{"formula": "artroeite (AlF₃H₂O₂Pb)", "case": "Fᵢ⁰, 36-site supercell, all Δμ = 0 relative to the elemental phases", "xc": "SevenNet-l3i5 (machine-learned potential)", "defect formation energy [eV]": -1.1}
{"formula": "Co₂IrTi₃", "sg": "P4/mmm, #123", "xc": "MACE-MPA-0 (machine-learned potential)", "remark": "doubtful: it relaxed to a cell whose proportions differ from the given one's by over 8%", "volume per atom [Å³ per atom]": 14}
{"formula": "ZrHf2S6", "sg": "P-31m", "xc": "r²SCAN+D3(BJ)", "formation enthalpy [eV atom⁻¹]": -1.9}
{"formula": "Co₆FeNi₂", "sg": "Immm, #71", "xc": "DFT-PBEsol", "volume per atom [Å³ per atom]": 10}
{"formula": "RbLiCrO4", "sg": "P31c", "xc": "RS-DDH", "calculated largest gap near E_F [eV]": 6.183, "calculated HOMO-LUMO energy gap ΔE_HL [eV]": 6.183}
{"formula": "TcBr3", "sg": "Pmmn", "case": "neutral Br vacancy (site 3 of 4), 32-atom cell", "xc": "r²SCAN+rVV10", "average DOS within approximately ±0.4 eV of the Fermi level [states/eV per atom]": 0.843}
{"formula": "Mo4S5Se2Te", "case": "neutral Mo vacancy (next to 5 S and 1 Te) in a sheet, 36-atom cell", "xc": "DFT (LDA)", "remark": "doubtful", "calculated largest gap near E_F [eV]": 0.567}
{"formula": "La₂Pd₅Zn₂", "sg": "P4/mmm, #123", "case": "V_Zn⁰, 36-site supercell, all Δμ = 0 relative to the elemental phases", "xc": "DFT-r2SCAN", "remark": "doubtful", "defect formation energy [eV]": 1.2}
{"formula": "TaNi5", "sg": "C2/m", "xc": "EAM (force field)", "bulk elastic modulus [GPa]": 201}
{"formula": "CaLa₉Y₂", "sg": "P4/mmm, #123", "case": "V_La⁰ (site 4 of 4), 24-atom simulation cell", "xc": "TM", "average DOS within approximately ±0.4 eV of the Fermi level [states/eV per atom]": 1.577}
{"formula": "Fe₃Ge₂Zr", "sg": "P6₃/mmc, #194", "case": "V_Fe⁰ (14-fold site), 36-site supercell, all Δμ = 0 relative to the elemental phases", "xc": "r²SCAN+rVV10", "defect formation energy [eV]": 1.1}
{"formula": "Ta2Nb2VN5", "sg": "P-6m2", "xc": "r²SCAN+D3(BJ)-ATM", "average DOS within approximately ±0.4 eV of the Fermi level [states/eV per atom]": 0.109}
{"formula": "Al₂BiLaO₆", "sg": "R3, #146", "case": "Pb_Bi, substituted fraction x = 1/4", "xc": "DFT-PBEsol", "total magnetization of the cell [μB]": 0.996, "maximum site-projected spin moment [μB]": 0.160}
{"formula": "NSnY₂", "sg": "R3̄m, #166", "case": "V_Sn⁰, 28-site supercell, all Δμ = 0 relative to the elemental phases", "xc": "optPBE-vdW", "defect formation energy [eV]": 2.2}
{"formula": "Al5P4Sb", "sg": "Imm2", "xc": "PBEsol+D3", "electron band mass [m0]": 0.32}
{"formula": "211 MAX phase AlCTa₂", "measured": "a = 3.079, c = 13.854 Å (polycrystal, experiment), density = 11.82 g/cm³", "xc": "DFT-r2SCAN", "unit-cell parameter a [Å]": 3.076, "c lattice constant [Å]": 13.93, "D_calc [g/cm^3]": 11.67, "mean nearest-neighbour distance [Å]": 2.344, "shortest nearest-neighbor distance [Å]": 2.176}
{"formula": "PbFAt", "case": "Sb substituting for Pb in a sheet, 1 in 8", "xc": "DFT-HSE06", "remark": "doubtful", "valence band maximum below the vacuum level [eV]": 5.5}
{"formula": "AlLa₂Mg", "sg": "Fm3̄m, #225", "case": "(110) surface, d_slab = 13.5 Å", "xc": "HSE12s", "remark": "doubtful: it includes the strain energy of another functional's geometry", "surface energy σ [J m-2]": 0.9}
{"formula": "Mn2Fe5", "sg": "P-1", "case": "(010) surface, 10.6 Å film", "xc": "MEAM (force field)", "surface energy σ [J m-2]": 2.2}
{"formula": "In₃N₂P", "sg": "P1, #1", "case": "S_N (site 2 of 4), substituted fraction x = 1/16", "xc": "MACE-MPA-0 (machine-learned potential)", "substitution energy [eV]": -0.8}
{"formula": "Ba₃Bi₂S₈", "sg": "P3̄m1, #164", "xc": "DFT-r2SCAN", "orientationally averaged effective hole mass (harmonic average) [m0]": 1.175}
{"formula": "Fe₂Ru₂V₃", "sg": "R3̄m, #166", "case": "(0001) surface, d_slab = 5.9 Å", "xc": "SevenNet-0 (machine-learned potential)", "surface energy σ [J m-2]": 2.7}
{"formula": "AlCo₂Zr₂", "sg": "P4/mbm, #127", "xc": "SG4", "average DOS within approximately ±0.4 eV of the Fermi level [states/eV per atom]": 0.985}
{"formula": "Cs3Ag2Cl3Br2", "sg": "I4/mmm", "xc": "DFT-HSE06", "formation enthalpy [eV atom⁻¹]": -1.5}
{"formula": "BaCaCo₅Ge₄", "sg": "Cm, #8", "xc": "GAM", "average DOS within approximately ±0.4 eV of the Fermi level [states/eV per atom]": 0.828, "spin polarisation near the Fermi level [%]": -31.18, "maximum site-projected spin moment [μB]": 1.297}
{"formula": "BFeY", "sg": "P4/nmm, #129", "case": "(100) surface, d_slab = 3.5 Å", "xc": "PBEsol+DMFT", "maximum dynamically screened moment of a d shell in the paramagnetic state [μB]": 0.362, "instantaneous d-shell moment (maximum over sites) [μB]": 1.730, "quasiparticle mass enhancement 1/Z": 1.364}
{"formula": "ordered SnMoS₂.₅Se₁.₅", "sg": "Cm, #8", "case": "2D sheet, 1-layer slab", "xc": "r²SCAN+D3(BJ)", "remark": "doubtful", "valence band maximum below the vacuum level [eV]": 5.6}
{"formula": "RuCu4Al10", "sg": "I4/mmm", "xc": "HISS", "average DOS within approximately ±0.4 eV of the Fermi level [states/eV per atom]": 0.288}
{"formula": "Au₆CrPd₂", "sg": "C2/m, #12", "case": "(100) surface, d_slab = 11.5 Å", "xc": "DFT-HSE06", "remark": "not the ground state", "WF [eV]": 4.8}
{"formula": "Ta₂Te₃", "case": "Se_Te (site 1 of 3) in a sheet, substituted fraction x = 1/18", "xc": "DFT-HSE06", "substitution energy [eV]": -0.7}
{"formula": "Rh₂Sn₂Sr", "sg": "I4/mmm, #139", "case": "(100) surface, d_slab = 4.4 Å", "xc": "DFT-PBEsol", "surface energy σ [J m-2]": 1.1}
{"formula": "ordered In₀.₂Ga₀.₈As₀.₈Sb₀.₂", "sg": "Imm2, #44", "case": "(100) surface, d_slab = 8.3 Å", "xc": "mTASK", "EA [eV]": 3.3}